| crystal | space group | case | theory | remark | result | measured |
|---|---|---|---|---|---|---|
| monoclinic Ba2CN2BrI | Cm | - | r2SCAN | doubtful | mean electron effective mass 0.46 electron masses | - |
| Sr2MnZnO2Se2 | Cm | - | PET-OMat-S (machine-learned potential) | - | shear modulus (Hill average) 25.54 GPa; Young's modulus (Hill average) 66.28 GPa; highest zone-centre vibration of the computed cell 570.4 cm⁻¹; Poisson's ratio (Hill average) 0.297; longitudinal speed of sound in a polycrystal 4.392 km/s; transverse speed of sound in a polycrystal 2.359 km/s | - |
| monoclinic Zn2Si2PAs3 | C2 | ε_biax = +3% in the (001) plane, all other strains zero | PBEsol | doubtful | static dielectric constant 15.1 | - |
| monoclinic Ti2InN | C2/m | - | SG4 | - | density of states within about 0.4 eV of the Fermi level 0.568 states/eV per atom | - |
| rhombohedral AlSiSe | R-3m | - | r²SCAN+rVV10 | - | calculated band gap 1.38 eV | - |
| tetragonal LiBeP | P4/nmm | +0.75% [001] uniaxial strain | PBEsol+D3(BJ) | - | mean electron effective mass 0.31 electron masses | - |
| cubic Ag3Ga | Pm-3m | - | WC | - | density of states within about 0.2 eV of the Fermi level 0.331 states/eV per atom; mean Fermi velocity 10.80 10⁵ m/s | - |
| trigonal InGa3PSb3 | P3m1 | -1% [1-100] uniaxial strain | HSE06 | - | volume 28.1 Å³ per atom | - |
| rhombohedral Al4C3 | R-3m | [0001]–[11-20] shear strain: +1.8% | MACE-MPA-0+D3(BJ) (machine-learned potential) | - | lowest optical phonon at the zone centre (negative if imaginary) 162.4 cm⁻¹ | - |
| trigonal VTe2 | P-3m1 | - | r²SCAN+rVV10 | - | volume 26.0 Å³ per atom | VTe2 (C2/m): volume 24.47 Å³/atom (diffraction) |
| monoclinic MgCu2SiSeTe3 | Cm | - | r2SCAN | without LO-TO splitting | highest zone-center phonon frequency 368 cm⁻¹ | - |
| epsilon1-Cu3Ge | Pmmn | +3% biaxial strain in the (010) plane | PET-OMAD-S (machine-learned potential) | - | lowest optical phonon at the zone centre (negative if imaginary) 77.98 cm⁻¹ | - |
| orthorhombic Hf3Ti3MoW2Cu3 | Imm2 | - | AM05 | - | density of states within about 0.4 eV of the Fermi level 0.753 states/eV per atom | - |
| trigonal SrFeOsO6 | P312 | - | SevenNet-0 (machine-learned potential) | - | volume 14.2 Å³ per atom | - |
| ScZr2HgN | P4/mmm | - | HSE06 | - | density of states within about 0.2 eV of the Fermi level 0.425 states/eV per atom; shear modulus (Hill average) 91.32 GPa; Young's modulus (Hill average) 226.9 GPa; elastic constant C11 298.8 GPa; elastic constant C12 87.71 GPa; elastic constant C13 74.65 GPa | - |
| orthorhombic Al4HfTiO10 | Amm2 | - | PBE0-1/3 | - | lowest optical phonon at the zone centre (negative if imaginary) 93.26 cm⁻¹ | - |